PBEsol gives L12 FePd₃(111) surface (8.8 Å thick layer) a mean nearest-neighbour distance of 2.611 Å, a slab thickness d between the centres of the outermost atoms of 6.655 Å and a shortest interatomic distance of 2.601 Å.

PBEsol+D3(BJ) gives rhombohedral Sb2Te3 (space group R-3m) (under +3% of biaxial strain in the (0001) plane) (remark: doubtful) a calculated energy gap between occupied and unoccupied states of 0.079 eV.

r2SCAN gives InSn (space group P6₃/mmc) a mean atomic volume of 28.8 Å^3/atom.

r2SCAN predicts that TiWRh₂(110) surface (space group P4/mmm) (7.9 Å thick layer) has a work function φ of 4.25 eV.

PET-MAD-S 1.6 (machine-learned potential) predicts that Ta₂NbSi₆(001) surface (space group C222) (19.7 Å thick layer) has a surface energy of 2.36 J m⁻².

MACE-MPA-0+D3(BJ) (machine-learned potential) predicts that ScIn₃Ga₂Al₂O₁₂ (space group R3) has a G_Hill of 85.21 GPa, an E_VRH of 219.4 GPa, a single-crystal elastic constant C11 of 338.0 GPa, a single-crystal elastic constant C12 of 155.2 GPa, a single-crystal elastic constant C13 of 96.54 GPa and a single-crystal elastic constant C33 of 226.2 GPa.

PBE gives a neutral Ga vacancy in Ta6GaPb (space group Pm-3) (32-atom cell, from the pure elements) a ΔEf of 4.01 eV.

PBE+D3(BJ) predicts that In₂PAs(112̄0) surface (space group R3m) (4.3 Å thick layer) has an electron affinity of 3.57 eV.

LDA gives lead on the gallium site (Pb_Ga) (site 3 of 5) in Ga₅AlP₄As₂ (space group P3m1) (site fraction 1/15) (remark: doubtful) a substitutional energy of 1.45 eV.

r2SCAN predicts that a neutral oxygen-site vacancy (V_O) (site 3 of 3) in Ba₂YCu₃O₈ (space group P4/mmm) (cell size N_atoms = 28) has a density of states within about 0.4 eV of the Fermi energy of 0.313 states/eV per atom.

PBE gives a neutral Y vacancy in CaYPS (space group Pmmm) (under -1.6% of biaxial strain in the (100) plane (on the ordered crystal's own axes), 32-atom cell) a density of states within about 0.4 eV of the Fermi energy of 0.226 states/eV per atom.

PBE predicts that Pd substituting for Ni in NiAl (space group Cmmm) (under -2% of biaxial strain in the (110) plane, 6.25% Pd) has a lattice parameter a of 4.010 Å, a lattice parameter b of 4.180 Å, a lattice parameter c of 2.836 Å, an average of the 8 shortest interatomic distances from the doping site of 2.549 Å and a change in average atomic volume of 1.025 %.

AM05 gives hexagonal Pd₂Ge a mean atomic volume of 14.7 Å^3/atom.

MACE-MPA-0 (machine-learned potential) predicts that Li4C2SO5 (space group C2) has a vt (polycrystal) of 3.247 km s⁻¹ and an elastic-constant Debye temperature TD of 478.3 K.

PBEsol gives a neutral B vacancy in MgBC (space group P-6m2) (36-atom cell) an average outward relaxation of the first-neighbor shell around the defect of 0.192 Å and a maximum displacement of a host atom from its unrelaxed position of 0.281 Å.

rev-vdW-DF2 predicts that a 2D sheet of ScFeCl₆ (space group R3) (1 layer thick) has a maximum atom-resolved spin moment of 3.833 μ_B.

In the lab, undoped MgSnN2 (alloy, Fm-3m) shows a band gap of 2.3 eV. PBE0 predicts that a neutral magnesium-site vacancy (V_Mg) in magnesium tin nitride (space group P3m1) (36-atom simulation cell, -2% equibiaxial strain parallel to (0001)) (remark: doubtful: the moment doesn't fit the electron count, so bands are partly filled on this k-mesh) has a calculated largest energy gap near the Fermi level of 0.718 eV, a calculated energy gap between occupied and unoccupied states of 0.000 eV, a total magnetic moment per cell of 2.25 μ_B and a maximum atom-resolved spin moment of 0.477 μ_B.

LAK predicts that Ta substituting for Zr in C15 ZrZn2 (space group Fd-3m) (1 in 8) (remark: doubtful: it includes the strain energy of another functional's geometry) has a substitutional energy of 0.79 eV.

PBEsol gives MgHg₂(100) surface (space group I4/mmm) (9.5 Å thick layer) a mean nearest-neighbour distance of 2.906 Å, a slab thickness d between the centres of the outermost atoms of 7.749 Å and a shortest interatomic distance of 2.888 Å.

As measured, bulk GaS (P63/mmc) has a smallest direct gap of 2.83 eV (single crystal, 298 K, E0 reflection peak at zone centre, possibly excitonic, same for both polarizations). LDA gives a 2D sheet of β-gallium(II) sulfide (layer count 3) a calculated lowest direct band-gap energy E_dir of 2.098 eV.

PBE gives the (001) surface of CoPd (space group Fd-3m) (3.8 Å film) a mean nearest-neighbour distance of 2.444 Å, a slab thickness d between the centres of the outermost atoms of 2.014 Å and a shortest interatomic distance of 2.320 Å.

PBEsol gives a neutral carbon-site vacancy (V_C) in tetragonal strontium carbide (carbon-rich, 24 atoms/cell) (remark: doubtful: it includes the strain energy of another functional's geometry) a ΔEf of 3.12 eV.

HSE06 predicts that BaAl₂Te₄(100) surface (space group I422) (12.7 Å thick layer) has a calculated energy band gap of 2.56 eV.

PBEsol predicts that TiPdSi2 (space group Pmn21) has a density of states within about 0.4 eV of the Fermi energy of 0.453 states/eV per atom.